According to HSE, a (11$\bar{2}$0) slab of KCrO$_{2}$ (P6$_{3}$/mmc) (7.6 Å thin film) (remark: not the ground state) has a computed bandgap of 1.95 eV.
According to HSE, Al5As4Sb (C2/m) has a computed bandgap of 0.00 eV.
At the HSE12 level, a sheet of WMoS2Se2 (Pmc21) (1 layer) shows a computed bandgap of 2.23 eV. As measured, WMoS2Se2 (alloy, P63/mmc) has an optical gap of 1.74 eV (nanostructure, UV-Vis absorbance).
According to WC, MgSnCoF$_{6}$ (P312) has a computed bandgap of 0.56 eV.
According to r²SCAN, a (001) film of LiYbO2 (about 7 Å thick) (remark: 4f levels left out) has a computed bandgap of 3.67 eV.
According to GGA-PBEsol, the (11-20) surface of CsNdS2 (R-3m) (6.3 Å film) has a computed bandgap of 0.20 eV.
At the GGA-PBEsol level, Ba$_{3}$FeRuO$_{8}$ (R3m) shows a computed bandgap of 0.00 eV.
At the HSEsol level, a (100) slab of BeZn$_{3}$Se$_{4}$ (I$\bar{4}$2m) (5.5 Å thin film) shows a computed bandgap of 1.53 eV.
According to GGA-PBEsol, the (001) surface of Ge2Si (P2/m) (9.7 Å film, hydrogen-capped) has a computed bandgap of 0.84 eV.
According to MGGAC, Pd$_{4}$AuIn (C2/m) has a computed bandgap of 0.00 eV.
According to HISS, a thin film exposing the (010) face of TaPd$_{6}$Cu$_{5}$ (~12 Å thick ({110} of the parent tetragonal lattice), outermost Cu replaced by Ni) has a computed bandgap of 0.00 eV.
According to HSE, a (010) slab of Sn$_{2}$Si$_{5}$C (Cm) (3.9 Å thin film) has a computed bandgap of 0.84 eV.